Compound & Symmetry & Method & Remark & Mean atomic volume [Å³/atom] & observed \\
\hline
scheelite-type LiGdF4 & - & rev-vdW-DF2 & - & 13 & - \\
cubic LuH2 & - & SCAN & - & 10 & volume = 10.62 Å³/atom (diffraction) \\
TlTaS3 & Pnma & PBE0 & - & 24 & volume = 22.97 Å³/atom (diffraction) \\
B2 ScPt & #221 & HSE06+D3 & - & 17 & volume = 17.48 Å³/atom (diffraction) \\
Th2S3 & #62 & vdW-DF3-opt2 & - & 23 & volume = 23.61 Å³/atom (diffraction) \\
CdI2-type GeI2 & - & HSE06+D3 & - & 34 & GeI2 (P-6m2): volume = 32.94 Å³/atom (diffraction) \\
B6O & #166 & HSE06+D3 & - & 7 & volume = 7.34 Å³/atom (diffraction) \\
β-Na2S2 & - & PET-OMat (a learned potential that was trained on PBE), at its own relaxed structure and not DFT's & - & 23 & Na2S2 (R-3m): volume = 26.23 Å³/atom (diffraction) \\
siderite (FeCO3) & - & r2SCAN0 & - & 10 & volume = 9.75 Å³/atom (diffraction) \\
Tl2BiP2S7 & #15 & SCAN & - & 26 & volume = 25.30 Å³/atom (175 K, diffraction) \\
CuHg(SeO3)2 & #14 & r2SCAN+D4 & - & 14 & volume = 14.51 Å³/atom (293 K, diffraction) \\
fluorite-type CoSi2 & Fm-3m & r2SCANh & - & 12 & volume = 12.87 Å³/atom (diffraction) \\
AgBiP2S6 & #2 & RPBE & it relaxed far from the starting structure & 32 & volume = 21.67 Å³/atom (293 K, diffraction) \\
B2 RhAl & #221 & hybrid DFT (HSE06) & - & 13 & - \\
RbBa2P5O15 & #7 & RPBE & - & 17 & volume = 14.94 Å³/atom (173 K, diffraction) \\
Mn3Ta2O8 & #88 & vdW-DF2 & - & 13 & volume = 11.81 Å³/atom (100 K, diffraction) \\